First-principles data

With PBEsol, we obtain for CaY2InS (P4/mmm) (remark: without LO-TO splitting) a highest zone-center phonon of 438 cm⁻¹.
Calculations on Sc2O2Se (P-3m1, no. 164) (-2% uniaxial strain parallel to [0001]) with PBEsol (remark: without LO-TO splitting) yield a highest zone-center phonon of 505 cm⁻¹.
Calculations on SrThBr6 (R-3, no. 148) (at the lattice parameters of SrThCl6) with HSE06 (remark: without LO-TO splitting) yield a highest zone-center phonon of 195 cm⁻¹.
With HSE03, we obtain for Li5Pd (P-62m, no. 189) (at the lattice parameters of Mg5Pd) (remark: without LO-TO splitting) a highest zone-center phonon of 367 cm⁻¹.
Calculations on CeCo2P2 (I4/mmm) with SevenNet-0 (machine-learned potential) (remark: without LO-TO splitting) yield a highest zone-center phonon of 350 cm⁻¹.
With PBEsol, we obtain for In2GaAlO6 (P-6m2, no. 187) ((0001)-plane biaxial strain: +2.4%) (remark: without LO-TO splitting) a highest zone-center phonon of 734 cm⁻¹.
Calculations on LiCuO (I4/mmm, no. 139) with PBEsol (remark: without LO-TO splitting) yield a highest zone-center phonon of 614 cm⁻¹.
With PBEsol, we obtain for Cs2AgAuTe2 (P-6m2) (+1% uniaxial strain along [0001], other dimensions held) (remark: without LO-TO splitting) a highest zone-center phonon of 144 cm⁻¹.
With SG4, we obtain for BaLaZn4 (P6/mmm, no. 191) (remark: without LO-TO splitting) a highest zone-center phonon of 159 cm⁻¹.
Calculations on Nb5Cr (Cmmm, no. 65) with HSE06 (remark: without LO-TO splitting) yield a highest zone-center phonon of 259 cm⁻¹.
Measurements on Si (diamond cubic, Fd-3m) at ambient pressure find a highest zone-centre phonon of 520.4 cm⁻¹ (Raman spectroscopy). Calculations on Si (silicon) (Ia-3, no. 206) (P = 4.5 GPa) with r²SCAN (remark: without LO-TO splitting) yield a highest zone-center phonon of 488 cm⁻¹.
Calculations on In3Al4Sb7 (R3m, no. 160) with HSE06 (remark: without LO-TO splitting) yield a highest zone-center phonon of 328 cm⁻¹.